| crystal | space group | functional | cell volume per atom [A^3/atom] | measured |
|---|---|---|---|---|
| La3SnS6 | Cmc21 | r2SCAN+rVV10 | 27 | - |
| monoclinic double perovskite strontium yttrium niobate | - | r2SCAN | 14 | volume 14.05 Å³/atom (293 K, diffraction) |
| MnScO3 | P63cm | r2SCAN | 11 | - |
| NbMn6Ge6 | P6/mmm | r2SCAN | 14 | - |